CdSeO4 [Pmn21] by CAM-B3LYP -> calculated direct gap Eg,dir 7.454 eV
wurtzite BeO [P63mc], +2% uniaxial strain along [11-20] by TASK -> calculated direct gap Eg,dir 9.743 eV [experimental value: unstrained BeO (P63mc): band gap = 10.6 eV]
CdLa₂PbO₆ [R3] by HSE -> calculated direct gap Eg,dir 2.782 eV
HfSnS2Se2 [P-3m1], -1.5% biaxial strain in the (0001) plane, other dimensions held by rSCAN -> calculated direct gap Eg,dir 1.427 eV
Lu2O2Te [P-3m1], -1% biaxial strain in the (10-10) plane by r²SCAN -> calculated direct gap Eg,dir 0.809 eV
InSCl [R3m] by DSH -> calculated direct gap Eg,dir 4.018 eV
CaAl₂TiO₆ [R3̄] by vdW-DF-C09 -> calculated direct gap Eg,dir 3.446 eV
MgZnO₂ [P4/nmm] by GLLB-SC -> calculated direct gap Eg,dir 4.787 eV [experimental value: MgZnO2 (alloy, P63mc): band gap = 4.5 eV (film)]
Be2Zn2STe3 [Pm] by HSE -> calculated direct gap Eg,dir 2.043 eV
SrCaO₂ [R3̄m], -4.5% biaxial strain in the (11-20) plane, other dimensions held by HSE -> calculated direct gap Eg,dir 4.996 eV
Ag₂YBiTe₄ [P2/m], on the lattice of Na2YBiTe4 by HSE -> calculated direct gap Eg,dir 1.182 eV
CdS [R3m] by DD-RSH-CAM -> calculated direct gap Eg,dir 2.700 eV [experimental value: CdS (P63mc): band gap = 2.58 eV (at 1.3 K)]
KAlSe₂ [C2] by HSE -> calculated direct gap Eg,dir 3.820 eV
RbSnAs [R3m], on the lattice of KSnAs by HSE -> calculated direct gap Eg,dir 0.956 eV
CsScCdBr₆ [P312], on the lattice of CsScCdCl6 by HSE -> calculated direct gap Eg,dir 4.391 eV
Rb2PtF4Cl2 [I4/mmm] by HSE -> calculated direct gap Eg,dir 3.481 eV
HgBe₇S₅Se₃ [P3m1] by r2SCAN0+SOC -> calculated direct gap Eg,dir 3.092 eV
Rb₂NaAsBr₂Cl₄ [I4/mmm] by MS-B86bl -> calculated direct gap Eg,dir 3.266 eV
BaSrScSbO₆ [Cm] by M11 -> calculated direct gap Eg,dir 11.36 eV
Na₄H₂O₂BrCl [Pm], -3% uniaxial strain along [010], other dimensions held by CAM-B3LYP -> calculated direct gap Eg,dir 7.649 eV, E_strain 3.469 meV atom⁻¹, axial stress under uniaxial loading (tensile positive) -2.389 GPa
InGa₂P₃ [Imm2] by GGA-PBEsol -> calculated direct gap Eg,dir 1.206 eV
CdZn4STe4 [I-4], on the lattice of MgZn4STe4 by r²SCAN -> calculated direct gap Eg,dir 1.683 eV
zinc-blende BP [F-43m], -2.4% uniaxial strain along [001] by r²SCAN -> calculated direct gap Eg,dir 3.361 eV [experimental value: BP (F-43m): smallest direct gap = 4.25 eV (film, photo- and electroreflectance)]
NaPS [P2₁/m] by HSE -> calculated direct gap Eg,dir 1.298 eV, directional harmonic mean hole mass ⟨1/mh*⟩⁻¹ 0.474 m_0